{"formula": "InGaS3", "sg": "No. 161", "case": "(11-20) slab, film 9.5 angstroms in thickness", "xc": "r²SCAN", "ionization potential (IP) [eV]": 6.8}
{"formula": "parascandolaite (potassium trifluoromagnesate)", "xc": "LDA", "remark": "doubtful: it includes the strain energy of another functional's geometry", "E_f [eV atom⁻¹]": -3.4}
{"formula": "Al3PAs2", "sg": "No. 9", "case": "(010) slab, film 6.0 angstroms in thickness", "xc": "GGA-PBE", "CBM depth below vacuum [eV]": 5.3}
{"formula": "YSn3", "sg": "No. 221", "case": "(111) slab, film 10.6 angstroms in thickness", "xc": "LDA", "remark": "doubtful", "density of states within about 0.2 eV of the Fermi energy [states/eV per atom]": 0.592}
{"formula": "MnFeGa2F10", "sg": "No. 12", "xc": "GGA-PBE", "maximum local spin moment [μB]": 4.066}
{"formula": "ordered In0.5Al0.5Sb", "sg": "No. 156", "case": "neutral indium self-interstitial (In_i), 36-atom simulation cell, with respect to the elemental phases", "xc": "LDA", "remark": "doubtful: it includes the strain energy of another functional's geometry", "ΔEf [eV]": 1.1}
{"formula": "VCo2Sn", "sg": "Fm-3m", "xc": "GGA-PBEsol", "cell volume per atom [A^3/atom]": 13, "experiment": "volume 13.46 Å³/atom (diffraction)"}
{"formula": "manganese monoantimonide", "sg": "No. 194", "xc": "GGA-PBEsol", "cell length a [Å]": 3.991, "unit cell dimension c [Å]": 5.447, "theoretical density [g/cc]": 7.811, "avg. NN distance rNN [Å]": 2.676, "separation of the closest pair of atoms [Å]": 2.676, "experiment": "a = 4.12, c = 5.784 Å (NiAs type), density 6.9 g/cm³"}